Calculations on Ba2ZnAs2 in Cmc21 with DFT-HSE06 yield a theoretical minimum direct energy gap of 0.85 eV and a theoretical electronic band gap E<sub>g</sub> with SOC included of 0.67 eV.
Calculations on monoclinic Li<sub>6</sub>SeBr<sub>2</sub>Cl<sub>2</sub> in C2/m with DFT-HSE06 yield a theoretical minimum direct energy gap of 4.78 eV and a theoretical electronic band gap E<sub>g</sub> with SOC included of 4.66 eV.
Calculations on rhombohedral RbAcS<sub>2</sub> in R-3m with DFT-HSE06 yield a theoretical minimum direct energy gap of 3.86 eV, a theoretical electronic band gap E<sub>g</sub> with SOC included of 3.66 eV and a theoretical E<sub>g</sub>^dir (with SOC) of 3.73 eV.
Calculations on C9H17NO2 in P-1 with DFT-HSE06 yield a theoretical minimum direct energy gap of 6.68 eV and a theoretical electronic band gap E<sub>g</sub> with SOC included of 6.60 eV.
With DFT-HSE06, we obtain for MnInF3 in Pm-3m a theoretical minimum direct energy gap of 3.94 eV.
Calculations on orthorhombic RbCuZrS<sub>3</sub> in Cmcm with DFT-HSE06 yield a theoretical minimum direct energy gap of 1.50 eV and a theoretical electronic band gap E<sub>g</sub> with SOC included of 1.49 eV. Measurements on it find a band gap of 1.44 eV (diffuse reflectance).
Calculations on KMnCrSe3 in P21/m with DFT-HSE06 yield a theoretical minimum direct energy gap of 1.89 eV.
Calculations on rhombohedral Cs<sub>2</sub>K<sub>2</sub>HgBi<sub>2</sub> in R-3m with r2SCAN+rVV10 yield a theoretical minimum direct energy gap of 0.77 eV and a theoretical electronic band gap E<sub>g</sub> with SOC included of 0.33 eV.
Calculations on rhombohedral Na<sub>3</sub>MnCr<sub>3</sub>Se<sub>8</sub> in R-3m with DFT-r2SCAN yield a theoretical minimum direct energy gap of 0.52 eV.
Calculations on rhombohedral HgCd<sub>3</sub>Br<sub>8</sub> in R-3m with DFT-HSE06 yield a theoretical minimum direct energy gap of 2.93 eV, a theoretical electronic band gap E<sub>g</sub> with SOC included of 2.84 eV and a theoretical E<sub>g</sub>^dir (with SOC) of 2.84 eV.
Calculations on triclinic C<sub>10</sub>H<sub>6</sub>N<sub>6</sub>O<sub>3</sub> in P-1 with r2SCAN+rVV10 yield a theoretical minimum direct energy gap of 2.30 eV.
With DFT-HSE06, we obtain for monoclinic Gd<sub>11</sub>Y<sub>5</sub>O<sub>24</sub> in C2 a theoretical minimum direct energy gap of 5.32 eV.